First-principles data

Crystal, Symmetry, System, Theory, Remark, Result, experiment
UHg2, P6/mmm, "(10-10) surface, 8.8 Å film", HSEsol, -, density of states within about 0.2 eV of the Fermi level 0.546 states/eV per atom; spin polarisation near the Fermi level -4.09 %; largest spin moment on one atom 2.769 μB, -
hexagonal Ca₂NI, "P6₃/mmc, No. 194", -, r²SCAN-L, -, calculated widest gap near the Fermi level 2.537 eV; calculated gap between filled and empty levels 2.537 eV, -
monoclinic CaAuBiSe₃(010) surface, "P2₁/m, No. 11", t_film = 4.0 Å, DFT-HSE06, -, electron affinity 3.78 eV, -
tetragonal CaMgY₂, "P4mm, No. 99", "Zr at the Ca position, sublattice concentration 1/8", DFT-HSE06, -, density of states within about 0.4 eV of the Fermi level 1.053 states/eV per atom, -
tetragonal NbVRu₂(110) surface, "P4/mmm, No. 123", t_film = 4.1 Å, DFT-r2SCAN, -, density of states within about 0.2 eV of the Fermi level 1.363 states/eV per atom, -
Pt4Cu, R-3m, "(10-11) surface, 9.4 Å film", DFT-PBEsol, -, density of states within about 0.2 eV of the Fermi level 1.382 states/eV per atom, -
trigonal NbW₃MoC₅, "P3m1, No. 156", "neutral C vacancy (site 2 of 5), 40-atom simulation cell, with respect to the elemental phases", PET-MAD-S 1.6 (machine-learned potential), -, formation energy 2.34 eV, -
orthorhombic NbTe₅, "Cmcm, No. 63", "neutral Te vacancy (6-fold site), 36-site supercell, μ_Nb at the Nb-rich limit", SevenNet-l3i5 (machine-learned potential), doubtful: it includes the strain energy of another functional's geometry, formation energy 0.44 eV, -
hexagonal SrHf₃N₄, "P6₃/mmc, No. 194", "P at the N position (6-fold site), sublattice concentration 1/24", DFT-r2SCAN, -, density of states within about 0.4 eV of the Fermi level 0.230 states/eV per atom, -
Hg3ZnS2Se2, Cmm2, "neutral Zn vacancy, 32-atom cell, from the pure elements", DFT-HSE06, doubtful: it includes the strain energy of another functional's geometry, formation energy 4.23 eV, -
tetragonal MgAg₅Bi₂Se₈, "I-4m2, No. 119", dopants far apart, DFT-PBEsol, -, density of states within about 0.4 eV of the Fermi level 0.508 states/eV per atom; interaction energy of the pair (negative for attraction) -0.024 eV, -
Zr2Ta2MoC5, C2/m, "neutral C vacancy (next to 6 Ta), 30-atom cell, from the pure elements", DFT-r2SCAN, -, formation energy 0.56 eV, -
orthorhombic indium sulfide, "Fddd, No. 70", "neutral S vacancy (site 1 of 2), 40-site supercell, μ_S at the S-rich limit", PET-OMat-S+D3(BJ) (machine-learned potential), -, formation energy 2.05 eV, -
monoclinic Ta₂VO₆, "C2/m, No. 12", -, r²SCAN+rVV10, -, volume 12.3 Å³/atom, Ta2VO6 (P42/mnm): volume 11.05 Å³/atom (diffraction)
monoclinic Ag₂HgGeS₃Se, "Cm, No. 8", -, DFT-PBEsol, -, volume 23.2 Å³/atom, -
tetragonal FeRh₂Pt(100) surface, "I-4m2, No. 119", t_film = 5.7 Å, DFT-r2SCAN, -, mean distance to the nearest neighbour 2.627 Å; distance between the film's outermost nuclei 3.765 Å; shortest distance between two atoms 2.587 Å, -
Ti2Cr2C3, C2/m, "(001) surface, 14.4 Å film", DFT (LDA), doubtful: it includes the strain energy of another functional's geometry, surface energy 3.09 J/m2, -
YbNi2B2C, I4/mmm, "(100) surface, 6.9 Å film", MACE-MPA-0 (machine-learned potential), -, surface energy 1.83 J/m2, -
tetragonal Sr₂Al₇Si, "P-4m2, No. 115", "neutral interstitial Sr, 40 atoms per supercell", rMS-RPBEl, -, density of states within about 0.4 eV of the Fermi level 0.320 states/eV per atom, -
Pd4Au2Cu5, C2/m, "(100) surface, 12.8 Å film", r²SCAN+SOC, -, work function 4.69 eV, -
tetragonal SnZn₂HgS₄, "P-42m, No. 111", -, rev-vdW-DF2, -, density of states within about 0.4 eV of the Fermi level 0.110 states/eV per atom, -
HfZr2Rh3, Immm, -, DFT-PBEsol, -, density of states within about 0.2 eV of the Fermi level 0.467 states/eV per atom; shear modulus (Hill average) 61.33 GPa; Young's modulus (Hill average) 165.5 GPa; Poisson's ratio (Hill average) 0.349; longitudinal speed of sound in a polycrystal 4.998 km/s; transverse speed of sound in a polycrystal 2.406 km/s, -
cadmoselite (cadmium selenide), -, "Mn at the Cd position, sublattice concentration 1/18", PBEsol+SOC, -, "net spin moment of the cell 5 μB; largest spin moment on one atom 4.243 μB; largest orbital moment on one atom, in size 0.013 μB", -
trigonal strontium zinc oxide(10-10) surface, "P3₁21, No. 152", t_film = 6.5 Å, DFT-r2SCAN, -, electron affinity 1.99 eV, -
Ge9C, Cm, "(010) surface, 3.9 Å film", DFT-PBEsol, -, surface energy 0.79 J/m2, -
Ca₂AgAuAs₂, -, "(11-20) thin film, ~9 Å thick", DFT-r2SCAN, -, calculated band gap 0.65 eV, -
BaPt2Zn4, P42/mnm, "Au substituting for Pt, 1 in 8", r²SCAN+SOC, -, substitution energy 0.54 eV, -
trigonal CsPdO₆I(11-20) surface, "P312, No. 149", t_film = 10.3 Å, DFT-PBEsol, -, ionization potential 5.87 eV, -
tetragonal MgLaGa₂Al, "I-4m2, No. 119", "neutral Mg-on-Ga antisite defect, 25-atom simulation cell, with respect to the elemental phases", PET-MAD-S 1.6 (machine-learned potential), -, formation energy 1.28 eV, -
tetragonal BaZrN₂(100) surface, "P4/nmm, No. 129", t_film = 8.3 Å, DFT-PBEsol, -, electron affinity 1.27 eV, -
orthorhombic La₂PtGe₃, "Pmm2, No. 25", "Sr at the La position (next to 8 Ge and 4 Pt), sublattice concentration 1/8", DFT-HSE06, -, substitution energy 0.92 eV, -
cubic Sc₂PtPd(110) surface, "Fm-3m, No. 225", t_film = 13.8 Å, r²SCAN+SOC, -, density of states within about 0.2 eV of the Fermi level 0.638 states/eV per atom, -